DFT results

monoclinic Ag2ZnPtO4 (P2/c), spin-paired calculation by r²SCAN -> average volume per atom 12.9 Å^3/atom
tetragonal ZrV4As2 (P42/mnm) by PBEsol -> average volume per atom 15.0 Å^3/atom
monoclinic Ce2MnSe4 (P21) by r²SCAN -> average volume per atom 27.7 Å^3/atom
monoclinic FeVO3 (C2) by r2SCAN+U -> average volume per atom 10.2 Å^3/atom
hexagonal GaI3 (P6322), spin-paired calculation by r2SCAN+rVV10 -> average volume per atom 38.6 Å^3/atom [lab value: GaI3 (P21/c): volume 41.08 Å³/atom (diffraction)]
orthorhombic GaRuO4 (Pnc2) by r²SCAN -> average volume per atom 10.2 Å^3/atom
orthorhombic Sr2VO4F (Pna21) by r²SCAN -> average volume per atom 15.6 Å^3/atom
Sn (Pm-3m) by r2SCAN+rVV10 -> average volume per atom 28.1 Å^3/atom [lab value: Sn (I41/amd): volume 27.05 Å³/atom (diffraction)]
triclinic YTi4N5 (P1) by r²SCAN -> average volume per atom 10.8 Å^3/atom
tetragonal La4CuTi2O11 (P4/mmm) by HSE06 -> average volume per atom 13.5 Å^3/atom
LiAg2F6 (P3) by r²SCAN -> average volume per atom 13.0 Å^3/atom
La2RhSe (R-3m) by r²SCAN -> average volume per atom 27.9 Å^3/atom
Cu2FeF6 (P-1) by r2SCAN+U -> average volume per atom 14.1 Å^3/atom
monoclinic TaSiO4 (P21) by r²SCAN -> average volume per atom 12.6 Å^3/atom
triclinic Hf2WO7 (P1) by r2SCAN+rVV10 -> average volume per atom 11.9 Å^3/atom
rhombohedral Ta6ReCo6 (R-3m) by r²SCAN -> average volume per atom 14.0 Å^3/atom
SmCoGe (P4/nmm) by r²SCAN -> average volume per atom 19.4 Å^3/atom
Fe3TiO6 (Cm) by r2SCAN+U -> average volume per atom 10.9 Å^3/atom
wollastonite-2M (CaSiO3) by r2SCAN0 -> average volume per atom 13.1 Å^3/atom [lab value: volume 13.22 Å³/atom (diffraction)]
orthorhombic Th2Tc2Ga (Immm) by r²SCAN -> average volume per atom 22.0 Å^3/atom
triclinic AgCu2PO4 (P1) by r2SCAN+rVV10 -> average volume per atom 11.6 Å^3/atom
orthorhombic YBiO (Cmcm) by r2SCAN+rVV10 -> average volume per atom 22.8 Å^3/atom
TaSi (Pnma) by r²SCAN -> average volume per atom 15.2 Å^3/atom
tetragonal WSi (P4/nmm), spin-paired calculation by r²SCAN -> average volume per atom 14.0 Å^3/atom